Calculated properties

rev-vdW-DF2 gives rhombohedral Ge2Bi2Te5 in No. 160 (biaxial ε∥ = +1%, (0001) plane) a strain energy Es of 1.313 meV/atom and an avg. in-plane stress (+ = tension) of 0.685 GPa. GW (G0W0@LDA) predicts that 2H-SnS2 in No. 164 has a calculated energy gap of 2.04 eV. In the lab, it shows a band gap of 2.2 eV (298 K, direct). GGA-PBEsol predicts that monoclinic ordered CuS0.8Te0.2 in No. 8 has a DOS within ~0.2 eV of EF of 0.740 states/eV per atom. PET-OMAD-S (machine-learned potential) predicts that tetragonal TiNiSi2 (titanium nickel silicide) in No. 123 has a V/N of 12.3 Å³ per atom. PET-MAD-S 1.6 (machine-learned potential) gives ferroelectric LiTaO3 in No. 161 (-1% [11-20] uniaxial strain) a V/N of 10.4 Å³ per atom. In experiments on unstrained LiTaO3 (R3c), the volume is 10.57 Å³/atom (293 K, diffraction). HSE06@PBE gives orthorhombic ordered Hf0.75Zr0.25O2 in No. 65 a calculated energy gap of 5.42 eV. GGA-PBE gives orthorhombic LaF3 (lanthanum fluoride) in No. 62 (remark: doubtful) an orientationally averaged effective hole mass (harmonic average) of 7.818 m_0. GGA-PBE gives RuNiAg2 in R3m a crystal density of 10.38 g cm⁻³, a mean nearest-neighbor separation of 2.624 Å, a lattice parameter a of 2.758 Å, a length of lattice vector c of 27.36 Å and an average nearest-neighbor distance at the 12-coordinate Ag site of 2.833 Å. GGA-PBE predicts that Pb2In2O5 in Ima2 has a calculated direct gap Eg,dir of 1.348 eV. revPBE predicts that Ge5SiN8 in R-3m has a calculated energy gap of 2.32 eV. GGA-PBE gives cubic HfN (hafnium nitride) in No. 225 (lattice fixed to that of TiN) a DOS within ~0.2 eV of EF of 0.248 states/eV per atom, a ⟨vF⟩ of 12.67 10⁵ m/s, a G_Hill of 257.0 GPa, an isotropic Young's modulus in the Voigt–Reuss–Hill (VRH) scheme of 672.9 GPa, a c11 of 1338 GPa and a c12 of 212.4 GPa. Experimentally, unstrained HfN (cubic, Fm-3m) has a shear modulus of 202 GPa. Experimentally, unstrained HfN (rock salt, Fm-3m) has a Young's modulus of 498 GPa (orientation average from single-crystal elastic constants). HSE gives hexagonal TlAlCO in No. 186 a calculated direct gap Eg,dir of 0.494 eV. GGA-PBEsol gives monoclinic In2GaAl3N6 (indium gallium aluminum nitride) in No. 8 a shortest In nearest-neighbour distance of 2.085 Å and a first-shell In bond distance (max.) of 2.168 Å. PBEsol+D3 gives monoclinic Cu3In2AlO6 (copper indium aluminum oxide) in No. 12 an electron effective mass of 0.49 m_0. GGA-PBEsol gives orthorhombic HfSiO4 in No. 26 (remark: doubtful: it includes the strain energy of another functional's geometry) an E_form of -2.95 eV/atom. In experiments on HfSiO4 (hafnon (zircon structure), I41/amd), the formation enthalpy is -2050.6 kJ/mol (298 K, drop solution calorimetry). HSE06@PBE predicts that monoclinic InGaAl2Se6 (indium gallium aluminum selenide) in No. 8 (under biaxial strain of +2.4% in the (001) plane, other dimensions fixed) has a calculated direct gap Eg,dir of 1.977 eV.